Computed values

DFT-r2SCAN predicts that amorphous SiO2/HfO2 with an oxide layer of 75% Ba and 25% Ta (remark: a learned potential made the glass) has a V_t shift of -1.09 V, an added thickness of 3.19 Å and an energy per cation relative to the crystalline oxide of -1.32 eV. r²SCAN+rVV10 gives P-421m AgYTe2(100) on Pnma Ca2Si(100) a work of separation (WoS) of 0.696 J/m2, a closest atomic contact across the interface of 2.46 Å and an interface dipole (ID) of 2.15 eV. DFT-r2SCAN predicts that AlO6Sc3 (space group R3, rhombohedral) has a calculated density of 3.97 g/cm3, an energy above the convex hull of competing phases of 69 meV atom⁻¹ and a cohesive energy per atom of 6.92 eV/atom. r²SCAN+rVV10 predicts that Fm-3m Au(100) on P4/nmm LaSF(001), fit 2 has a closest atomic contact across the interface of 2.43 Å and an interface dipole (ID) of 0.465 eV. When Al3Zr (I4/mmm) is measured, the volume is 17.26 Å³/atom (diffraction). DFT-r2SCAN gives L12 Al3Zr (space group Pm-3m, cubic) a V/N of 17 Å3/atom. DFT-r2SCAN gives GeMn5 (space group Cmmm, orthorhombic) a calculated density of 6.52 g/cm3, an energy above the convex hull of competing phases of 23 meV atom⁻¹, a cohesive energy per atom of 3.42 eV/atom and a total DOS at the Fermi energy of 0.56 per eV per atom. r²SCAN+rVV10 gives monoclinic Lu2WO6(101) on rhombohedral alumina(01-12) a work of separation (WoS) of 2.62 J/m2, a closest atomic contact across the interface of 1.74 Å and an interface dipole (ID) of 0.175 eV. r²SCAN+rVV10 gives monoclinic gallium oxide (100) on titanium dioxide (100) [P42/mnm] a work of separation (WoS) of 0.819 J/m2, a closest atomic contact across the interface of 1.88 Å and an interface dipole (ID) of -0.764 eV.